Calculated properties

[HSE06@PBE] stishovite (SiO2) in P4_2/mnm, (100) surface plane, 4.2 Å thick film: calculated band gap = 6.70 eV [experiment: bulk SiO2 (P42/mnm): optical gap = 8.75 eV (single crystal, 290 K, optical absorption threshold)]
[r²SCAN] Ni8BC3 in P422 (remark: doubtful: the cell and its end members may not have kept one structure): energy of mixing from Ni2B and Ni2C in the I4/mcm structure = 10.44 meV/atom